Simulation summary

Within HSE06 hybrid DFT, trigonal CrCuRb2I6 [P-3m1] is found to have a calculated E_gap of 1.4 eV.

Cd4SSe2Te [P-4m2] was studied in DFT-LDA, where its calculated E_gap equals 0.3 eV.

Within GW (G0W0 from r2SCAN), SnPb5SeTe5 [Pm] is found to have a calculated E_gap of 0.7 eV.

Within WC, rhombohedral Zn2PdMg4 [R-3m] is found to have a calculated E_gap of 0.0 eV.

Within PBEsol+DMFT, tetragonal Cu2Pd5Mg [I4/mmm] is found to have a calculated E_gap of 0.0 eV.

orthorhombic CoY [Cmcm] (-3% uniaxial strain along [100]) was studied in WC, where its calculated E_gap equals 0.0 eV.

Within r2SCAN+D3(BJ), HfZrTaS6 [P3m1] (at 2 GPa) is found to have a calculated E_gap of 0.0 eV.

Within HSE06 hybrid DFT, monoclinic SnZn5S5Se [Pm] is found to have a calculated E_gap of 1.8 eV.

monoclinic SbGa3N4 [Cm] was studied in r2SCAN meta-GGA, where its calculated E_gap equals 1.5 eV.

Within mBJ, LaTaN2O [Fmmm] (+1.5% uniaxial strain along [100]) is found to have a calculated E_gap of 1.3 eV. In the lab, unstrained LaTaN2O (monoclinic perovskite, C2/m) shows a band gap of 1.95 eV (powder, UV-vis diffuse reflectance).

Zr3Pt2NiSi3 [P3m1] was studied in PBEsol+DMFT, where its calculated E_gap equals 0.9 eV.

Within DD-r2SCANH, triclinic C10H18Br2Sb4Te2Sn [P-1] is found to have a calculated E_gap of 1.9 eV.